DFT results

According to optB88-vdW, B2 W0.5Mo0.5 [Pm-3m, no. 221] (+2% (001) biaxial strain, out-of-plane dimension fixed) has a DOS within ~0.2 eV of E_F of 0.533 states/eV per atom, a mean Fermi velocity ⟨v_F⟩ of 6.026 10⁵ m/s, an elastic strain energy of 25.12 meV/atom and an average in-plane normal stress (+ tensile, − compressive) of 12.13 GPa. According to rev-vdW-DF2, SiC [P63/mmc] has an atomic volume of 14.5 A^3/atom. Measurements on SiC (R3m) find a volume of 10.33 Å³/atom (diffraction). According to PET-OMat-S (machine-learned potential), AuMgP [P6_3/mmc, no. 194] (at 4 gigapascals) has an atomic volume of 17.8 A^3/atom. At the vdW-DF-cx level, Nb3B4 [Immm] (+4.5% shear strain between [010] and [100]) shows a DOS within ~0.2 eV of E_F of 0.297 states/eV per atom. According to HSE06+D3(BJ), C18H8N4O2 [C2/m] (at 1 GPa) has an atomic volume of 9.2 A^3/atom. Experimentally, C18H8N4O2 (C2/m) at ambient pressure has a volume of 10.04 Å³/atom (296 K, diffraction). According to r²SCAN, BaCuOS [Pmmm, no. 47] has a DOS within ~0.2 eV of E_F of 0.364 states/eV per atom and a mean Fermi velocity ⟨v_F⟩ of 4.685 10⁵ m/s. At the HSE03 level, Ag3AuIn5Sn3 [Cm, no. 8] shows a DOS within ~0.4 eV of E_F of 0.334 states/eV per atom. According to GGA-PBEsol, holmium polonide [I4/mmm, no. 139] has a magnetization M of 0.00 Bohr magnetons per atom. At the HISS level, Mg3Be2Se4Te [R3m] shows a calculated direct band gap of 2.421 eV. According to SOGGA11, Co2Cu3NiSn2 [Pm, no. 6] has a DOS within ~0.2 eV of E_F of 0.793 states/eV per atom, a spin polarization near E_F of -32.47 % and a largest local spin magnetic moment μ_spin of 0.833 μ_B. According to r²SCAN+rVV10+SOC, H7NPb2S [Cc, no. 9] has a harmonic mean of the directional hole effective masses of 0.724 m0. According to GGA-PBEsol, BaMgO2 [P4/nmm, no. 129] has an atomic volume of 14.8 A^3/atom. According to GGA-PBEsol, Bi2Ir2O7 [Fd-3m] (-0.8% uniaxial strain along [111]) has a calculated E_g of 0.00 eV. In the lab, unstrained Bi2Ir2O7 (Fd-3m) shows a band gap of 0 eV (a metal, no gap). According to LDA, Al4Co5Cu [P4/mmm, no. 123] has a DOS within ~0.2 eV of E_F of 0.721 states/eV per atom, a spin polarization near E_F of -39.05 % and a largest local spin magnetic moment μ_spin of 0.416 μ_B. At the EAM (force field) level, Ag5Cu [P4/mmm] shows a lowest Γ-point phonon frequency excluding acoustic modes (imaginary reported as negative) of 58.33 1/cm. At the PET-OMat-S (machine-learned potential) level, ordered Y2In0.5Ga0.5N [P-6m2, no. 187] shows a G_VRH of 53.35 GPa, a polycrystalline Young's modulus (Hill) of 131.7 GPa, a c11 of 159.1 GPa, a c12 of 47.97 GPa, a c13 of 42.96 GPa and a c33 of 156.7 GPa. According to PET-OMat-S (machine-learned potential), CoCuRuTi3 [I4/mmm, no. 139] (+0.75% equibiaxial strain in (001)) has an elastic strain energy of 0.976 meV/atom and an average in-plane normal stress (+ tensile, − compressive) of 1.480 GPa. According to r²SCAN+rVV10, Pb2SeTe [Cm] has an onset energy of strong light absorption (abs. coeff. 10/μm) of 1.549 eV, an optical reflectance for 589 nm light of 53.60 %, a n at 589 nm of 5.455, an extinction coefficient κ (λ = 589 nm) of 2.315, a n at 193 nm of 0.758 and an extinction coefficient κ (λ = 193 nm) of 1.759. At the rSCAN level, NiV7 [I4/mmm, no. 139] shows a DOS within ~0.2 eV of E_F of 0.938 states/eV per atom. According to HISS, AlCuNi2 [P4/mmm, no. 123] has a calculated E_g of 0.00 eV. At the GGA-PBEsol level, Mn2Co3Zn [P-3m1] shows a magnetization M of 1.20 Bohr magnetons per atom. According to GGA-PBEsol, NaS2Sc [P6_3/mmc, no. 194] has a formation energy per atom of -1.77 eV per atom. At the SevenNet-l3i5 (machine-learned potential) level, BaS4SrTi [I4mm, no. 107] shows a c44 of 22.09 GPa, a ν_H of 0.296, an aggregate compressional wave velocity V_P of 4.841 km/s, a transverse wave speed c_T in a polycrystalline solid of 2.607 km/s and a Debye temperature (elastic) of 296.2 K. According to GGA-PBEsol, Co2GaPtSc4 [R-3m, no. 166] has a c13 of 77.20 GPa, a c33 of 201.2 GPa, a c44 of 46.84 GPa, a largest local spin magnetic moment μ_spin of 0.881 μ_B, a ν_H of 0.314 and an aggregate compressional wave velocity V_P of 5.094 km/s. At the r²SCAN level, copper cyanide [P6mm, no. 183] (+1.2% equibiaxial strain in (11-20)) shows an atomic volume of 16.1 A^3/atom. According to r²SCAN, AlNi9Sn2 [P4/mmm, no. 123] has a lattice parameter a of 3.657 Å, a cell length c of 10.80 Å, a theoretical density of 9.118 g/cm^3 and a mean NN distance of 2.529 Å. According to GGA-PBEsol, AgNa2O2Rb [I4/mmm, no. 139] (remark: without LO-TO splitting) has an ω_max(Γ) of 526 1/cm. According to r²SCAN, CaCo5 [P6/mmm, no. 191] has a formation energy per atom of 0.06 eV per atom. According to rev-vdW-DF2, Br4I2Sn3 [P-3m1, no. 164] (-1% equibiaxial strain in (0001)) has a calculated E_g of 1.80 eV. At the rev-vdW-DF2 level, osmium tetraoxide [I-42m, no. 121] shows a calculated E_g of 2.98 eV. At the HSE06+D3(BJ) level, XeF3 [P21/c] shows a calculated direct band gap of 4.767 eV. At the LDA level, AuCd2In2Ru [P4/mmm, no. 123] (remark: doubtful: it includes the strain energy of another functional's geometry) shows a formation energy per atom of 0.13 eV per atom.